{"formula": "BaHg₂Sb₂Sr", "sg": "P-3m1, #164", "case": "P = 6 GPa", "xc": "r²SCAN", "average DOS within approximately ±0.2 eV of the Fermi level [states/eV per atom]": 0.290}
{"formula": "Mn₃Se₄", "sg": "P6₃/m, #176", "xc": "r²SCAN", "remark": "doubtful: it includes the strain energy of another functional's geometry", "formation enthalpy [eV/atom]": -0.6}
{"formula": "C₄H₃F₂N", "sg": "Pbca, #61", "xc": "r2SCAN+D3(BJ)", "a-axis length [Å]": 5.461, "unit cell dimension b [Å]": 10.94, "theoretical density [g/cm3]": 1.719, "mean nearest-neighbour distance [Å]": 1.169, "lab value": "a = 5.551, b = 11.017, c = 13.597 Å (120 K, diffraction, on the paper's own axes)"}
{"formula": "IrSn₂", "sg": "Fm-3m, #225", "case": "ε_biax = +1.6% in the (001) plane", "xc": "HSE06", "average DOS within approximately ±0.2 eV of the Fermi level [states/eV per atom]": 0.353, "average Fermi velocity [10⁵ m/s]": 8.796}
{"formula": "HCl", "sg": "I4mm", "case": "at 1.5 GPa", "xc": "DD-RSH-CAM", "theoretical minimum direct band gap [eV]": 9.102}
{"formula": "GaLi₃", "sg": "Fm-3m, #225", "xc": "RPA@PBEsol", "remark": "doubtful: it includes the strain energy of another functional's geometry", "formation enthalpy [eV/atom]": -0.2}
{"formula": "SnTa₂W₃", "sg": "Cmmm, #65", "xc": "LDA", "remark": "doubtful: it includes the strain energy of another functional's geometry", "formation enthalpy [eV/atom]": 0.1}
{"formula": "AlInS₃", "sg": "R3m, #160", "xc": "r2SCAN+D3(BJ)", "mean atomic volume [Å³ per atom]": 21}
{"formula": "SrMg2Sb2O8", "sg": "R-3", "xc": "PBEsol", "electron band mass [mₑ]": 0.33}
{"formula": "Cr₇Si", "sg": "Pm-3, #200", "xc": "HSE06", "wavenumber of the lowest-lying optical phonon at the Brillouin zone centre (negative if imaginary) [cm-1]": 163.2}
{"formula": "Chevrel-phase Mo₃Te₄", "case": "ε_biax = -0.8% in the (11-20) plane", "xc": "PBEsol", "mean atomic volume [Å³ per atom]": 25, "lab value": "unstrained Mo3Te4 (R-3): volume = 24.94 Å³/atom (293 K, diffraction)"}
{"formula": "Ni2S3", "sg": "R-3", "xc": "PBEsol", "wavenumber of the lowest-lying optical phonon at the Brillouin zone centre (negative if imaginary) [cm-1]": 125.8}
{"formula": "CaCuRuSi₂", "sg": "C2, #5", "xc": "vdW-DF2", "remark": "doubtful: it includes the strain energy of another functional's geometry", "ΔE vs. I-4m2 order [meV atom⁻¹]": -43.53}
{"formula": "CaGe₂PdPt", "sg": "I-4m2, #119", "case": "fixed CaCoPdGe₂ cell", "xc": "PET-OMat-S (machine-learned potential)", "elastic tensor component C44 [GPa]": 37.17, "VRH Poisson's ratio": 0.425, "longitudinal sound velocity v_l (polycrystalline) [km/s]": 4.074, "polycrystalline shear wave velocity [km/s]": 1.472, "Θ_D (elastic) [K]": 190.2}
{"formula": "Hf2Sn3S6Se4", "sg": "P3m1", "xc": "HSE06+D3", "a-axis length [Å]": 3.693, "lattice parameter c [Å]": 30.92, "theoretical density [g/cm3]": 5.555, "mean nearest-neighbour distance [Å]": 2.587, "smallest first-neighbour distance of selenium [Å]": 2.662, "longest center-to-vertex distance in the Se coordination polyhedron [Å]": 2.664}
{"formula": "NbSiSe", "sg": "P4/nmm", "case": "+1.6% biaxial strain in the (001) plane, other dimensions held", "xc": "rev-vdW-DF2", "average DOS within approximately ±0.2 eV of the Fermi level [states/eV per atom]": 0.450, "strain energy per atom [meV atom⁻¹]": 7.694, "average of the two in-plane principal stresses (tension taken as positive) [GPa]": 4.245}
{"formula": "Cl₂O₃S₂Sn", "sg": "P3₁21, #152", "xc": "r2SCAN+D3(BJ)", "electron band mass [mₑ]": 1.02}
{"formula": "LaFe2AlO6", "sg": "P4/mmm", "xc": "WC", "net magnetic moment μ [Bohr magnetons per atom]": 0.6}
{"formula": "AlKSe₂", "sg": "I4/mcm, #140", "case": "ε_biax = +1.2% in the (001) plane", "xc": "HLE17", "electron band mass [mₑ]": 0.30}
{"formula": "SnTi₂V", "sg": "P4₂/mmc, #131", "xc": "r2SCAN+rVV10", "formation enthalpy [eV/atom]": -0.3}
{"formula": "CuIn₄Ni₂", "sg": "R-3m, #166", "case": "fixed Ni₂AuIn₄ cell", "xc": "SevenNet-0 (machine-learned potential)", "bulk modulus K [GPa]": 62}
{"formula": "PbGe3", "sg": "I-42d", "case": "on the lattice of SnGe3", "xc": "LDA", "average DOS within approximately ±0.2 eV of the Fermi level [states/eV per atom]": 0.075}
{"formula": "Al₄As₆BGa", "sg": "P3m1, #156", "xc": "PBEsol", "formation enthalpy [eV/atom]": -0.2}
{"formula": "Ta2TiMoSi4", "sg": "Pmm2", "case": "+1% uniaxial strain along [010]", "xc": "PBEsol", "mean atomic volume [Å³ per atom]": 15}